Simulation summary

## orthorhombic LiH2OCl [Cmcm], under biaxial strain of -0.75% in the (100) plane
r²SCAN results
effective mass of electrons: 0.47 m_e

## wurtzite ZnS [P63mc]
GGA-PBE results
effective mass of electrons: 0.17 m_e
experimental value: electron mass = 0.28 m_e (experimental value quoted from Madelung's 1992 compilation)

## monoclinic molybdenum chromium oxide (MoCrO6) [Pm]
PBE+D3(BJ) results
remark: doubtful
effective mass of electrons: 3.22 m_e

## rhombohedral InGaZnO4 (indium gallium zinc oxide) [R3m]
GGA-PBEsol results
effective mass of electrons: 0.19 m_e
experimental value: InGaZnO4 (amorphous): electron mass = 0.34 m_e

## monoclinic Pb4CdSe3Te2 [Cm]
GGA-PBE results
remark: doubtful
effective mass of electrons: 0.18 m_e

## hexagonal ordered Cd0.5Zn0.5S [P63mc], under biaxial strain of +2% in the (10-10) plane
WC results
effective mass of electrons: 0.13 m_e

## monoclinic LiPSe2 [Cc], under biaxial strain of +1.6% in the (100) plane
GGA-PBEsol results
effective mass of electrons: 0.38 m_e

## Cu2S [Pn-3m]
r²SCAN results
effective mass of electrons: 0.23 m_e

## tetragonal HgBr (mercury monobromide) [I4/mmm], -1.6% axial strain in the [100] direction
r2SCAN+D3(BJ) results
effective mass of electrons: 0.35 m_e

## α-lithium metagallate
GGA-PBEsol results
effective mass of electrons: 0.40 m_e

## tetragonal zinc lead oxide (ZnPb3O4) [P4mm], +0.5% axial strain in the [100] direction
revPBE+D3(BJ) results
effective mass of electrons: 0.38 m_e

## trigonal indium gallium aluminum nitride (InGaAlN3) [P3m1]
GGA-PBEsol results
effective mass of electrons: 0.14 m_e

## MgZn5S4Te2 [P3m1], +1.5% biaxial strain in the (0001) plane
GGA-PBEsol results
remark: doubtful: the gap is so narrow that the bands may be inverted
effective mass of electrons: 0.13 m_e

## hexagonal gallium aluminum nitride (GaAl2N3) [P63mc], shear strain of +5.4% between the [1-100] and [0001] directions
PBE+D4 results
effective mass of electrons: 0.25 m_e

## rock-salt LiCl [Fm-3m], at 12 GPa
GGA-PBE results
effective mass of electrons: 0.40 m_e

## cubic lead magnesium iron hydride (PbMgFeH6) [F-43m]
GGA-PBE results
effective mass of electrons: 0.83 m_e